Task: estimate the PBEsol result for Zr3NbAl2C2 in P3m1, No. 156 (+1% (0001) biaxial strain).
Answer: mean atomic volume 16.4 A^3/atom

Task: estimate the r2SCAN result for SnGeSe4 in P-42c.
Answer: threshold energy for strong absorption (10 per micrometer) 2.360 eV, R(589 nm) 26.23 %, index of refraction at 589 nm 3.060, extinction coefficient at 589 nm 0.331, index of refraction at 193 nm 1.760 and extinction coefficient at 193 nm 1.976

Q: What does mTASK give for HfSHCl in R3m, No. 160?
A: The hole effective mass m_h* harmonically averaged over directions is 0.866 m₀.

Task: estimate the PBEsol result for KLiTeBr4Cl2 in C2, No. 5.
Answer: K-site bond length averaged over the 6 nearest neighbours 3.226 Å

Task: estimate the SCAN result for ThTeF2 in Pmmn.
Answer: mean atomic volume 19.3 A^3/atom

Q: What does PBEsol give for Mg6AgGa2 in P-62m, No. 189 (constrained to the Mg6CuGa2 lattice)?
A: The average DOS within approximately ±0.2 eV of the Fermi level is 0.357 states/eV per atom.

Task: estimate the PBEsol result for double perovskite LiBa2O6I.
Answer: mean atomic volume 13.5 A^3/atom

Task: estimate the rSCAN result for B11 TiAu in P4/nmm (-1% biaxial strain in the (001) plane).
Answer: theoretical bandgap energy 0.00 eV

Task: estimate the HISS result for C4H5N3O5 in P-1 (at 2 GPa) (remark: doubtful).
Answer: hole effective mass m_h* harmonically averaged over directions 2.684 m₀

Task: estimate the PBEsol result for CaMnAs in P4/nmm, No. 129 (at 4.5 GPa).
Answer: net magnetic moment μ 0.69 μB/atom

Task: estimate the GFN1-xTB (tight binding) result for GeSi5 in P-3m1, No. 164 (uniaxial [0001] strain of -2%) (remark: doubtful: the gap is so narrow that the bands may be inverted).
Answer: hole effective mass m_h* harmonically averaged over directions 0.242 m₀

Task: estimate the rVV10 result for naphthalene (C10H8) (at 1.5 GPa).
Answer: hole effective mass m_h* harmonically averaged over directions 1.909 m₀

Task: estimate the optB86b-vdW result for MgRh5P in P4/mmm, No. 123.
Answer: average DOS within approximately ±0.2 eV of the Fermi level 0.809 states/eV per atom

Q: What does AM05 give for Co3PtPd in R3m, No. 160 (magnetic ordering: ferromagnetic)?
A: The average DOS within approximately ±0.4 eV of the Fermi level is 1.107 states/eV per atom, the spin polarization ratio near the Fermi energy is -66.42 % and the largest single-site spin moment (m_max) is 1.889 μ_B.

Task: estimate the HSE06+D3(BJ) result for C10H6Cl2N2S2 in P-1 (at 1 GPa).
Answer: theoretical bandgap energy 3.12 eV

Task: estimate the r2SCAN result for In4C2SSe in I-4, No. 82.
Answer: elastic modulus C13 68.13 GPa, elastic modulus C33 111.1 GPa, elastic modulus C44 54.55 GPa, polycrystalline Poisson's ratio ν (Hill average) 0.301, polycrystalline longitudinal sound velocity 4.844 km s⁻¹ and v_t (polycrystal) 2.583 km s⁻¹

Task: estimate the PBEsol result for LaIrPb2 in Cmcm, No. 63.
Answer: mean atomic volume 26.4 A^3/atom

Task: estimate the LDA result for Mo2Re2S7Se in P3m1, No. 156 (at 0.5 GPa).
Answer: theoretical bandgap energy 0.00 eV

Task: estimate the rev-vdW-DF2 result for Cd2SnGeS6 in R3, No. 146.
Answer: formation energy from the elements -0.47 eV atom⁻¹

Q: What does r2SCAN+D3(BJ) give for MgPSe3 in R-3, No. 148?
A: The CBM effective mass is 0.62 m₀.

Task: estimate the LMBJ result for Rb2TeO4 in I4/mmm, No. 139.
Answer: CBM effective mass 1.07 m₀

Q: What does HSE06 give for YMn3Al3GaO12 in R-3, No. 148 (parallel spin alignment)?
A: The theoretical bandgap energy is 4.46 eV.

Task: estimate the HLE16 result for Ca3Ti2O7 in Cmc21.
Answer: theoretical bandgap energy 2.31 eV
As measured, it has a band gap of 3.94 eV (single crystal, 300 K, optical absorption).

Task: estimate the rev-vdW-DF2 result for Zr2Hf2C3N in R-3m, No. 166.
Answer: theoretical bandgap energy 0.00 eV

Task: estimate the HSE06 result for CdHg3Te4 in I-42m (+1% biaxial strain in the (100) plane).
Answer: mean atomic volume 35.6 A^3/atom

Task: estimate the PET-OMat-S (machine-learned potential) result for Pb4Mg2Se5Te in P-3m1, No. 164 (constrained to the Pb4Cd2Se5Te lattice).
Answer: Hill-averaged shear modulus G_H 21.96 GPa, E_Hill 56.07 GPa, elastic modulus C11 64.97 GPa, elastic modulus C12 27.02 GPa, elastic modulus C13 30.93 GPa and elastic modulus C33 69.29 GPa

Q: What does HSE06 give for MgBeZn2S4 in I-42m, No. 121?
A: The theoretical bandgap energy is 4.15 eV.

Task: estimate the SCAN result for Ni2In3 in P-3m1, No. 164 (remark: doubtful: it includes the strain energy of another functional's geometry).
Answer: formation energy from the elements -0.22 eV atom⁻¹
In the lab, it shows a formation enthalpy of -103.6 kJ/mol, or -0.2147 eV/atom (298.15 K, experimental value quoted from Schmid).

Task: estimate the LAK result for Sr3MgFe2O9 in P-3m1 (-4.5% biaxial strain in the (0001) plane).
Answer: net magnetic moment μ 0.00 μB/atom

Task: estimate the PBEsol+DMFT result for Rh3ReAs4 in Pm, No. 6.
Answer: max. long-lived d moment (PM state) 0.051 μ_B, maximum short-time (τ = 0) d-shell moment 1.193 μ_B and mass enhancement m*/m 1.054

Q: What does HSE06 give for Nb7Co in Pm-3, No. 200?
A: The theoretical bandgap energy is 0.00 eV.

Q: What does MACE-MPA-0 (machine-learned potential) give for Ru21B6Sn2 in Fm-3m, No. 225?
A: The Hill-averaged shear modulus G_H is 109.1 GPa, the E_Hill is 291.1 GPa, the elastic modulus C11 is 433.1 GPa, the elastic modulus C12 is 221.7 GPa, the elastic modulus C44 is 111.4 GPa and the polycrystalline Poisson's ratio ν (Hill average) is 0.334.